Computed values

Task: estimate the r²SCAN linear response result for MgV2Te3 (Cmc21).
Answer: linear-response Curie–Weiss temperature Θ_CW -136 K

Task: estimate the HSE06 hybrid DFT result for tetragonal Zn4CsAsP2 (P4/mmm).
Answer: volume per atom 22.6 Å³/atom

Task: estimate the HSE06 hybrid DFT result for Tl2PbTeBr2 (I4/mmm).
Answer: calculated direct gap E_g^dir 1.80 eV

Task: estimate the r2SCAN meta-GGA result for monoclinic Pb3Pd5 (C2/c).
Answer: volume per atom 19.0 Å³/atom

Q: What does DFT (PBE) give for cubic NbRb3Se4 (I-43m)?
A: The volumetric mass density is 3.66 g/cm^3 and the cohesive energy per atom is 3.58 eV/atom.

Q: What does r²SCAN+rVV10 give for orthorhombic CsBS2 (Immm)?
A: The net spin moment is 0.00 μ_B/atom.

Q: What does HSE06 hybrid DFT give for monoclinic CuLi2Cl4 (C2/m)?
A: The calculated direct gap E_g^dir is 3.07 eV.

Q: What does r²SCAN+U give for monoclinic VFe3Mn2O8 (C2/m)?
A: The E_form is -1.95 eV/atom.

Q: What does r2SCAN meta-GGA give for monoclinic MoP5 (P21/m)?
A: The volumetric mass density is 3.89 g/cm^3, the E_hull (compound itself excluded from the hull) is 149 meV/atom, the cohesive energy per atom is 3.94 eV/atom and the electronic density of states at the Fermi level N(E_F) is 0.37 per eV per atom.

Task: estimate the HSE06+D3 result for tetragonal YOCl (P4/nmm).
Answer: E_form -3.41 eV/atom
As measured, it has a formation enthalpy of -1020 kJ/mol (powder, 298 K, oxide melt drop solution calorimetry).

Q: What does DFT (PBE) give for LiMgBN2 (I-4m2)?
A: The E_form is -0.93 eV/atom.

Task: estimate the r2SCAN meta-GGA result for Cs2VO2(AsO4) (P21/m).
Answer: bulk elastic modulus 25 GPa

Q: What does r2SCAN meta-GGA give for orthorhombic Ni4MnSc (Cmmm)?
A: The net spin moment is 0.80 μ_B/atom.

Q: What does r²SCAN+D4 give for monoclinic SbCH3Cl2 (P21/m)?
A: The calculated VBM–CBM gap is 3.44 eV.

Q: What does r2SCAN meta-GGA give for orthorhombic CrGe3O8 (Cmmm)?
A: The E_form is -1.89 eV/atom.

Q: What does r2SCAN meta-GGA give for Li2GeWO6 (C2)?
A: The E_form is -2.15 eV/atom.